{"formula": "SnO2", "sg": "I4/mmm", "xc": "GGA-PBEsol", "volume [Å³ per atom]": 29, "expt.": "SnO2 (P42/mnm): volume 11.91 Å³/atom (diffraction)"}
{"formula": "cubic CsPbBr3", "sg": "Pm-3m", "case": "at 3 GPa", "xc": "revPBE+SOC", "volume [Å³ per atom]": 39, "expt.": "CsPbBr3 (Pm-3m) at ambient pressure: volume 40.45 Å³/atom (diffraction)"}